Simulation summary

| formula | symmetry | system | theory | remark | result | experiment |
|---|---|---|---|---|---|---|
| BaSiO3 | R-3m | -0.75% biaxial strain in the (0001) plane | TM | - | computed E_g 3.99 eV | - |
| C₄H₁₂I₄N₂ | No. 2 | at 8 GPa | HSE06 | doubtful: the cell isn't fully relaxed | volume per atom 11.1 Å³/atom | C4H12I4N2 (P-1) at ambient pressure: volume 14.74 Å³/atom (295 K, diffraction) |
| SnSeTe | No. 11 | - | r2SCAN+D3(BJ) | - | crystallographic density D_x 6.103 g cm⁻³; ⟨d_NN⟩ 2.798 Å; length of lattice vector a 6.207 Å; unit-cell edge length b 4.101 Å; lattice parameter c 7.107 Å; lattice parameter β (conventional cell) 101.9 deg | - |
| AgSbSeS | R3m | - | HSE06 | - | computed E_g 0.49 eV | - |
| Ce₂PdIn₈ | No. 123 | at 4 GPa | PBEsol | - | volume per atom 22.5 Å³/atom | - |
| Föppl-structure LiO | - | (101̄0)-plane biaxial strain: -4.5% | ωB97X | - | computed E_g (direct) 10.54 eV; energy relative to the unstrained structure 25.35 meV atom⁻¹; average in-plane stress (tensile positive) -9.927 GPa | unstrained LiO (P63/mmc): optical gap 3.0 eV (powder, 295 K, UV/Vis diffuse reflectance) |
| BaSi₇P₁₀ | No. 1 | - | PET-MAD-S 1.6+D3(BJ) (machine-learned potential) | - | volume per atom 20.3 Å³/atom | - |
| La₃Ta₂N₅O₂ | No. 139 | - | HSE06 | doubtful: it includes the strain energy of another functional's geometry | formation enthalpy -2.04 eV atom⁻¹ | - |